Calculated properties

| compound | symmetry | case | method | remark | average volume per atom [Å^3/atom] | expt. |
|---|---|---|---|---|---|---|
| Ba2Cd2BiAsF2 | P4mm | - | PBE | - | 25.8 | - |
| MnFe3Pt4 | I4/mmm | - | PET-OMat-S (machine-learned potential) | not the ground state | 14.2 | - |
| ZrTiSe4 | Cmmm | - | WC | - | 24.0 | ZrTiSe4 (P2/m): volume 23.13 Å³/atom (diffraction) |
| NaAg2NbS4 | I-42m | - | SevenNet-l3i5 (machine-learned potential) | - | 25.5 | - |
| AlN | - | (0001) plane strained biaxially by -1% | PBE | - | 10.5 | unstrained AlN (P63mc): volume 10.43 Å³/atom (diffraction) |
| TiHf2VO8 | P2 | - | PBEsol | - | 12.4 | - |
| MoPtMn2 | F-43m | - | MACE-MPA-0 (machine-learned potential) | - | 14.8 | - |
| BaSrRu2O6 | P4/mmm | (100) plane strained biaxially by -0.5% | MACE-MPA-0 (machine-learned potential) | - | 13.0 | - |
| Pt3Al | Pm-3m | - | r2SCAN | - | 14.7 | - |
| KIn2CSb | P4mm | - | PBE | - | 29.3 | - |
| GaAlN2 | Pmn2_1 | (100) plane strained biaxially by +3% | MACE-MPA-0 (machine-learned potential) | - | 11.7 | - |
| LaAgOS | P4/nmm | - | MACE-MPA-0 (machine-learned potential) | - | 18.8 | volume 18.74 Å³/atom (diffraction) |
| KScZr2O6 | Amm2 | - | r2SCAN | - | 14.1 | - |
| LaScAl2O6 | R32 | - | PET-OMat-S (machine-learned potential) | - | 10.5 | - |
| La2GaAlS6 | P4/mmm | - | MACE-MPA-0 (machine-learned potential) | - | 20.8 | - |
| Lu2ZrN2S2 | P-6m2 | - | SevenNet-l3i5 (machine-learned potential) | - | 18.2 | - |
| Cd2InN | Cmcm | - | PBE | doubtful | 21.0 | - |
| Ga3O4 | Fd-3m | - | PBE | - | 11.4 | - |
| SnCdO2 | P4mm | - | rev-vdW-DF2 | - | 18.8 | - |
| Cd3BeS3Se | R3m | - | PBEsol | - | 22.4 | - |
| ScAlN2 | C2/m | (010) plane strained biaxially by -0.8% | MACE-MPA-0+D3(BJ) (machine-learned potential) | - | 9.7 | - |
| ZrWTe8 | P422 | - | PBEsol | - | 28.9 | - |
| TiMn2 | P6_3/mmc | - | PET-OMAD-S (machine-learned potential) | - | 12.2 | volume 13.27 Å³/atom (diffraction) |
| CoNiC2O6 | R-3 | (10-10) plane strained biaxially by -1.6% | PBE | - | 9.2 | - |
| Ge2Sb2Te5 | Cm | - | PBE | - | 32.2 | - |
| trigonal Se | - | - | PBE+D3(BJ) | - | 24.2 | volume 27.26 Å³/atom (diffraction) |
| AlB7N8 | Fmm2 | under 2 GPa | PET-OMAD-S+D3(BJ) (machine-learned potential) | - | 8.7 | - |
| Cu | Cmcm | - | PBE | - | 12.6 | Cu (Fm-3m): volume 11.81 Å³/atom (diffraction) |
| YPb2TaO6 | P4/mmm | at 8 GPa | PBE | - | 14.3 | - |
| Eu2OsFe3 | P6_3/mmc | - | PBE+U | - | 18.1 | - |
| CdInGaO4 | Imma | - | SevenNet-0 (machine-learned potential) | - | 13.2 | - |
| NiCu7In4 | P-3m1 | - | PBEsol | - | 14.4 | - |